| crystal | symmetry | system | functional | remark | result | experiment |
|---|---|---|---|---|---|---|
| Ag3SiTe4(100) surface | No. 121 | 6.2 Å film | HSE | doubtful: it includes the strain energy of another functional's geometry | specific surface energy 0.3 J/m2 | - |
| NiAl5(10-10) surface | No. 164 | 4.9 Å film | HSE | - | calculated band-gap energy 0.0 eV | - |
| Sr3CaFe4O12 | No. 38 | neutral v_Sr defect (site 1 of 3), 40-atom cell | r²SCAN | doubtful | total magnetic moment per cell 30.69 μ_B | - |
| CdI2 | P-3m1 | sheet, 3 layers | HSE06+D3 | - | electron affinity 3.6 eV | - |
| MgLaRhSi2 | No. 119 | Zn_Si defect, 1 in 10 | HSE | - | N(E) within ~0.4 eV of EF 0.419 states/eV per atom | - |
| IrCu7 | No. 225 | neutral C_i defect, 32-atom cell, Cu-rich | GGA-PBEsol | - | formation energy 1.5 eV | - |
| Sc3Ru3BP2 | No. 189 | Cu_Ru defect, 11.1% Cu | r2SCAN+SOC | - | N(E) within ~0.4 eV of EF 0.332 states/eV per atom | - |
| ordered NbSe1.5Te0.5 | No. 187 | Cl_Te defect, 1 in 6 | r2SCAN+D3(BJ) | - | N(E) within ~0.4 eV of EF 0.726 states/eV per atom | - |
| SrBi2O4 | C2/m | Na substituting for Sr, 1 in 4 | r2SCAN+D3(BJ) | - | total magnetic moment per cell 1 μ_B; maximum spin magnetic moment on a single atom 0.432 μ_B | - |
| RhPd3As8(0001) surface | No. 148 | 6.9 Å film | r2SCAN-L | doubtful: the cells may differ in a second way, such as a distortion that only some of them made, so their differences needn't come from the stated change | N(E) within ~0.2 eV of EF 0.501 states/eV per atom | - |
| LaIrPdGa2(100) surface | No. 129 | 4.3 Å film | r2SCAN+SOC | - | specific surface energy 1.1 J/m2 | - |
| ScTi5Co6 | No. 71 | neutral Co_Ti defect (site 2 of 3), 24-atom cell | r²SCAN | - | N(E) within ~0.4 eV of EF 0.480 states/eV per atom; spin polarization around the Fermi energy 54.85 %; total magnetic moment per cell 11.12 μ_B; maximum spin magnetic moment on a single atom 2.033 μ_B | - |
| HfTa2MoC3 | No. 8 | - | r²SCAN | - | N(E) within ~0.4 eV of EF 0.253 states/eV per atom | - |
| MnRhAs(11-20) surface | No. 186 | 4.0 Å film | HSE | - | calculated band-gap energy 0.0 eV | - |
| YSc7N8 | Pmmm | Ti substituting for Sc (site 3 of 4), 1 in 14 | rev-vdW-DF2 | doubtful: it includes the strain energy of another functional's geometry | substitutional energy 0.4 eV | - |
| TiNi2Te3 | P21/m | Hf substituting for Ti, 1 in 4 | rVV10 | - | N(E) within ~0.4 eV of EF 0.848 states/eV per atom | - |
| Fe2CoPdNi2 | - | slab model of the (100) surface, about 11 Å thick (on the ordered crystal's own axes), with Ir for the outermost Ni | HSE12s | - | calculated band-gap energy 0.0 eV | - |
| CsVSSe2(010) surface | No. 2 | 19.7 Å film | r²SCAN | - | calculated band-gap energy 0.5 eV | - |
| La6CoTe2 | No. 157 | - | PBEsol+DMFT | - | largest local d moment surviving at long times in the paramagnet 0.161 μ_B; largest instantaneous d-shell magnetic moment 1.471 μ_B | - |
| KTe (dipotassium ditelluride) | No. 194 | (11-20)-oriented surface, 13.9 Å film | HSE | - | calculated band-gap energy 1.5 eV | - |
| palmierite-type strontium orthovanadate | - | - | HSE | - | calculated widest band gap in the vicinity of the Fermi level 5.290 eV; calculated energy of the lowest unoccupied state relative to the highest occupied state 5.290 eV | optical gap = 3.75 eV (powder, diffuse reflectance edge) |
| ZrAuGa | No. 156 | neutral Au_Zr defect, 54-atom cell | r2SCAN+SOC | - | N(E) within ~0.4 eV of EF 0.331 states/eV per atom | - |
| rock-salt YN | Fm-3m | Ru substituting for Y, 25% Ru | PBEsol+DMFT | - | largest local d moment surviving at long times in the paramagnet 0.759 μ_B; largest instantaneous d-shell magnetic moment 1.656 μ_B | - |
| Hf2PtAl2 | No. 127 | Ga_Al defect, 1 in 16 | optB88-vdW | - | N(E) within ~0.4 eV of EF 0.409 states/eV per atom | - |